Crystal; Symmetry; System; Functional; Remark; Result; experiment
orthorhombic Te; P2₁2₁2₁, orthorhombic; -; r²SCAN; -; "theoretical widest gap near the Fermi level 0.899 eV; theoretical gap between filled and empty levels 0.899 eV"; Te (helical chains): band gap = 0.33 eV
tetragonal Ra₂CuInO₄; P4/mmm, tetragonal; -; r2SCAN0; -; "theoretical widest gap near the Fermi level 3.804 eV; theoretical gap between filled and empty levels 3.804 eV"; -
CdCN2; R-3m; Se substituting for Cd, 1 in 8; HSE; -; "theoretical widest gap near the Fermi level 3.031 eV; theoretical gap between filled and empty levels 3.031 eV"; -
trigonal Cs₂PbCl₆; P3̄, trigonal; Oᵢ⁰, simulation box of 27 atoms; GW (G0W0 from r2SCAN); -; "theoretical widest gap near the Fermi level 3.038 eV; theoretical gap between filled and empty levels 2.451 eV"; -
Zr3S4Se2; P-3m1; V substituting for Zr (next to 6 S), 8.33% V; DD-r2SCANH; -; "theoretical widest gap near the Fermi level 0.684 eV; net spin moment of the cell 1 μB; largest spin moment on one atom 1.478 μB"; -
monoclinic Zn₆S₃SeTe₂; Cm, monoclinic; -; HSE; -; "theoretical widest gap near the Fermi level 1.877 eV; theoretical gap between filled and empty levels 1.877 eV"; -
tetragonal Cs₂BrClF₂; I4mm, tetragonal; Vac_Cs⁰ (site 1 of 2), simulation box of 30 atoms; HSE; doubtful: the run may have ended in a false, metastable or unconverged electronic or spin state; "theoretical widest gap near the Fermi level 4.116 eV; theoretical gap between filled and empty levels 0.000 eV; largest spin moment on one atom 0.093 μB"; -
triclinic ordered InAs₀.₅Sb₀.₅; P1, triclinic; Vac_Sb⁰ (site 2 of 2), simulation box of 32 atoms; HSE; -; "theoretical widest gap near the Fermi level 0.719 eV; theoretical gap between filled and empty levels 0.000 eV"; InAs0.5Sb0.5 (alloy, zinc blende, F-43m): band gap = 0.11 eV (film, 5 K, magneto-infrared transmission)
monoclinic Ga₂Se₂Te; Cc, monoclinic; Vac_Te⁰, simulation box of 40 atoms; HSE; -; "theoretical widest gap near the Fermi level 1.682 eV; theoretical gap between filled and empty levels 1.682 eV"; -
tetragonal BaTiN₂; P4/nmm, tetragonal; -; GGA-PBEsol; -; "theoretical widest gap near the Fermi level 0.519 eV; theoretical gap between filled and empty levels 0.519 eV"; -
cubic Au₃NbTe₄; P4̄3m, cubic; Cd_Au, on 1 of 12 sublattice sites; optB86b-vdW; -; "theoretical widest gap near the Fermi level 0.608 eV; theoretical gap between filled and empty levels 0.000 eV"; -
ZnSiN2; R3m; neutral Si-on-Zn antisite, 28-atom cell; DD-RSH-CAM; -; "theoretical widest gap near the Fermi level 2.732 eV; theoretical gap between filled and empty levels 2.732 eV"; -
rhombohedral ordered AlAs₀.₄Sb₀.₆; R3m, rhombohedral; -; DD-r2SCANH; -; "theoretical widest gap near the Fermi level 1.478 eV; theoretical gap between filled and empty levels 1.478 eV"; -
two-layer pseudowollastonite (CaSiO3); C2/c; -; DD-r2SCANH; -; "theoretical widest gap near the Fermi level 8.650 eV; theoretical gap between filled and empty levels 8.650 eV"; -
orthorhombic Al₈P₆AsSb; Amm2, orthorhombic; As_P⁰ (site 3 of 3), simulation box of 32 atoms; r²SCAN; -; "theoretical widest gap near the Fermi level 1.197 eV; theoretical gap between filled and empty levels 1.197 eV"; -
orthorhombic GdMnGe₂O₇; Cmme, orthorhombic; Se_O (next to 2 Ge), on 1 of 28 sublattice sites; HSE; doubtful; theoretical widest gap near the Fermi level 1.948 eV; -